Simulation summary

When Lu2 Pt3 Zr3 (Ama2) is calculated with DFT (r2SCAN), the V/N is 21 A^3/atom.
When Rh3 Si5 Tb2 (C2/c) is calculated with DFT (r2SCAN), the V/N is 16 A^3/atom.
When B2 Ba1 Cu1 O5 (C2) is calculated with DFT (r2SCAN), the V/N is 13 A^3/atom. As measured, it has a volume of 13.04 Å³/atom (diffraction).
When Rh1 Th1 Zn1 (Pnma) is calculated with DFT (r2SCAN), the V/N is 20 A^3/atom.
When CaFeO3 (Imma) is calculated with DFT (r2SCAN), the V/N is 11 A^3/atom.
We ran DFT (r2SCAN) on B1 Ga2 Ir2 (Immm) and found that its V/N is 14 A^3/atom.
We ran DFT (PBE) on Lu2 N3 O1 Y2 (P4/mmm) and found that its V/N is 14 A^3/atom.
When delafossite CuAlO2 (R-3m) is calculated with DFT (r2SCAN), the V/N is 10 A^3/atom. As measured, CuAlO2 (R-3m) has a volume of 10.04 Å³/atom (diffraction).
We ran DFT (r2SCAN) on As1 Ba3 Rh1 (P3m1) and found that its V/N is 36 A^3/atom.
We ran DFT (r2SCAN) on Co1 Ge2 Mn2 (P-6m2) and found that its V/N is 15 A^3/atom.
When Al1 C1 O1 Sc1 (R-3m) is calculated with r2SCAN+rVV10, the V/N is 12 A^3/atom. Measurements on it find a volume of 11.55 Å³/atom (293 K, diffraction).
We ran DFT (r2SCAN) on corundum-type Mg<sub>4</sub>Ta<sub>2</sub>O<sub>9</sub> and found that its V/N is 11 A^3/atom. In the lab, it shows a volume of 10.82 Å³/atom (diffraction).
When rubidium hexafluorozirconate (Rb<sub>2</sub>ZrF<sub>6</sub>) (Cmcm) is calculated with DFT (r2SCAN), the V/N is 16 A^3/atom. As measured, Rb2ZrF6 (P-3m1) has a volume of 17.60 Å³/atom (diffraction).
When Ag1 As1 Ba1 (P4/nmm) is calculated with r2SCAN+rVV10, the V/N is 27 A^3/atom. Experimentally, Ag1 As1 Ba1 (P63/mmc) has a volume of 27.32 Å³/atom (diffraction).
When Mo1 Nb1 Si4 (P6<sub>4</sub>22) is calculated with DFT (r2SCAN), the V/N is 14 A^3/atom.
When Ac1 B4 Ir4 (P4<sub>2</sub>/n) is calculated with DFT (PBEsol), the V/N is 13 A^3/atom.